At the PBE level, MnNiAl [P6₃/mmc, hexagonal] ([11̄00] axis strained uniaxially by +2%) shows a volume per atom of 12.8 Å3/atom.

According to PET-OMat-S (machine-learned potential), hcp Cd (remark: doubtful: it relaxed to a cell whose proportions differ from the given one's by over 8%) has a volume per atom of 22.7 Å3/atom. In experiments on Cd (P63/mmc), the volume is 21.59 Å³/atom (diffraction).

According to PBE, Y2CoIn8 [P4/mmm] has a volume per atom of 23.5 Å3/atom.

At the LDA level, rhombohedral LaAlO₃ (under 9 GPa pressure) shows a volume per atom of 10.1 Å3/atom. In the lab, LaAlO3 (R-3c) at ambient pressure shows a volume of 11.05 Å³/atom (diffraction).

At the r²SCAN level, Mg₂GeZnO₄ [P4/mmm, tetragonal] shows a volume per atom of 10.5 Å3/atom.

At the PBE level, WMo₂Si₆ [C222, orthorhombic] ([100] axis strained uniaxially by +2%) shows a volume per atom of 13.8 Å3/atom.

According to PBEsol, In4YB3N8 [P3m1] has a volume per atom of 12.1 Å3/atom.

At the PBE+D3(BJ) level, NbWS₂Se₂ [P6̄m2, hexagonal] (+1% equibiaxial strain in (0001)) shows a volume per atom of 19.5 Å3/atom.